Simulation summary

Calculations on Pd3CuZn4 [P4/mmm] with r2SCAN yield an enthalpy of formation of -0.46 eV per atom.

With r²SCAN+rVV10, we obtain for Cs2BeTe2 [Ibam] an elongation of the Wulff shape of 1.19, a flatness of the crystal's equilibrium form of 1.15, an area fraction of the dominant facet family in the Wulff shape of 30 %, a weighted surface energy γ̄ (Wulff shape) of 0.229 J/m^2, an energy of formation of a 5 nm nanocrystal of -0.928 eV per atom and a sphericity Ψ of the equilibrium particle shape of 0.91.

Calculations on NaSc3S4 [P6_3/mmc] with r2SCAN yield a G of 38 GPa and a Young's modulus of elasticity of 98 GPa.

With HSE06+D3, we obtain for Cd(OH)F [Pmn2_1] a V/N of 11.4 A^3/atom.

Calculations on TbAg8Al4 [I4/mmm] with r2SCAN yield a V/N of 18.2 A^3/atom.

Calculations on Zr10Sb7 [Pmma] (no spin) with r2SCAN yield an enthalpy of formation of -0.77 eV per atom.

Calculations on KAg [R-3m] with r²SCAN+rVV10 yield an enthalpy of formation of 0.10 eV per atom.

Calculations on Fe2Ni5Al [I4/mmm] with r2SCAN yield a volumetric mass density of 8.11 g cm⁻³, a signed distance to the hull of all other phases (positive above) of 23 meV atom⁻¹, an atomization energy per atom of 4.75 eV per atom and a Fermi-level density of states of 0.60 per eV per atom.

Calculations on KCuZrS3 [Cmcm] with HSE06 yield a computed direct band gap of 1.51 eV and a computed E_g (with SOC) of 1.47 eV. Experiment gives it an optical gap of 1.4 eV (at an unstated temperature, by diffuse reflectance, on a powder) and a band gap of 1.4 eV (powder, diffuse reflectance).

Calculations on the (310) surface of Nb21S8 [I4/m] with r²SCAN+rVV10 yield an electron work function of 3.63 eV.

Calculations on Cu2MgZrSe4 [I-42m] (elements: metals) with r²SCAN+rVV10 yield a lowest formation energy of an A_B + B_A antisite defect pair of 0.19 eV.

Calculations on Ag2Al13 [P-3m1] with r2SCAN yield a net spin moment of 0.00 Bohr magnetons per atom.

With PBEsol, we obtain for ScTiAs [P4/nmm] an enthalpy of formation of -1.07 eV per atom.

Calculations on TlFeMo2O8 [Pnma] with r²SCAN+U+rVV10 yield a maximum local moment m_max of 4.02 μ_B, a saturation magnetization of 0.00 T and an energy by which FM order is favored over the best competing order of -3 meV per magnetic atom.

Calculations on ZnPtO3 [R-3] with r2SCAN yield a G of 41 GPa and a Young's modulus of elasticity of 116 GPa.

Calculations on Co4Pt [I4/m] with r2SCAN yield a maximum local moment m_max of 2.04 μ_B, a saturation magnetization of 1.59 T, a spin polarization ratio at the Fermi energy (absolute value) of 72 % and an energy by which FM order is favored over the best competing order of 187 meV per magnetic atom.

Calculations on Ag2ZnGeTe4 [I-4] with QSGW with the vertex yield a vertex-corrected QSGW band gap of 1.08 eV and a lowest direct QP bandgap (QSGW incl. vertex correction) of 1.08 eV.

With r2SCAN, we obtain for MgZnTeSe [R3m] a V/N of 27.6 A^3/atom.

Calculations on Mn12Fe17 [I-43m] with r2SCAN yield a maximum local moment m_max of 3.05 μ_B, a saturation magnetization of 1.49 T, a spin polarization ratio at the Fermi energy (absolute value) of 37 % and an energy by which FM order is favored over the best competing order of -98 meV per magnetic atom.

Calculations on Mg23Zn8FeTe32 [P-42m] with r²SCAN+rVV10 yield an enthalpy of formation of -0.85 eV per atom.

Calculations on In16Ge15OsTe48 [P31m] with HSE06 yield a computed bandgap of 0.91 eV.

With r2SCAN, we obtain for a Pd5Al3(112) slab [I4/mmm] an electron work function of 4.58 eV.

Calculations on Rb3Hg2Cl2F5 [I4/mmm] with r2SCAN yield a bulk modulus of 31 GPa.

Calculations on Ti4MnBi2 [I4/mcm] (spin-unpolarized) with r2SCAN yield a computed bandgap of 0.00 eV. As measured, Ti4MnBi2 (I4/mcm) has a band gap of 0 eV (a metal, no gap).

Calculations on Zr3FeN [Cmcm] with r2SCAN yield a volumetric mass density of 6.96 g cm⁻³, a signed distance to the hull of all other phases (positive above) of 47 meV atom⁻¹, an atomization energy per atom of 6.15 eV per atom and a Fermi-level density of states of 0.68 per eV per atom.

Calculations on Zr2GaSb3 [P-4m2] with PBEsol yield a volumetric mass density of 7.81 g cm⁻³, a signed distance to the hull of all other phases (positive above) of -21 meV atom⁻¹ and a Fermi-level density of states of 0.35 per eV per atom.

Calculations on Be31PdO32 [P1] with r2SCAN yield a V/N of 7.3 A^3/atom.

Calculations on AgCuZnSnTe4 [I-4] with r²SCAN+rVV10 yield a volumetric mass density of 6.00 g cm⁻³, a signed distance to the hull of all other phases (positive above) of 25 meV atom⁻¹ and an atomization energy per atom of 3.02 eV per atom.

Calculations on the (110) surface of Li2PdAl [F-43m] with PBEsol yield an electron work function of 3.90 eV.

Calculations on trirutile V2WO6 with r²SCAN+U yield a net spin moment of 0.00 Bohr magnetons per atom.

Calculations on HfTa3C2 [P-3m1] with r2SCAN yield an elongation of the Wulff shape of 1, a flatness of the crystal's equilibrium form of 1.029, an area fraction of the dominant facet family in the Wulff shape of 72 %, a weighted surface energy γ̄ (Wulff shape) of 2.60 J/m^2, an energy of formation of a 5 nm nanocrystal of -0.374 eV per atom and a sphericity Ψ of the equilibrium particle shape of 0.88.

With r2SCAN, we obtain for a Na3Ir4Ge4(310) slab [I-43m] a surface energy σ of 1.20 J/m^2.